First-principles data

crystal  symmetry  system  theory  calculated smallest direct gap [eV]  measured
trigonal SnGeSi₄ (112̄0)  P3m1, No. 156  film thickness: 4.0 Å, termination: H  HSE06@PBE  2.701  -
Sc4AlInN6  Cmmm  -  LDA (VWN)  0.410  -
anhydrite (CaSO₄)  -  -  PBE0@PBE  9.405  -
B1 AlN (001)  -  d_slab = 8.1 Å  HSE06@PBE  4.431  AlN (F-43m): smallest direct gap 5.93 eV (film, spectroscopic ellipsometry)
orthorhombic In₂GaAs₃ (100)  Imm2, No. 44  d_slab = 8.4 Å  PBEsol  0.941  -
3R-WS₂  R3m, No. 160  2D slab, 2-layer-thick film  r²SCAN+rVV10  1.975  bulk WS2 (3R, R3m): smallest direct gap 2.06 eV (77 K, A exciton transition energy, exciton binding not added)
CaMg2Bi2  P-3m1  -  HSE06  0.938  -
orthorhombic HfZrO₄  Pmmn, No. 59  -  HSE06@PBE  6.279  -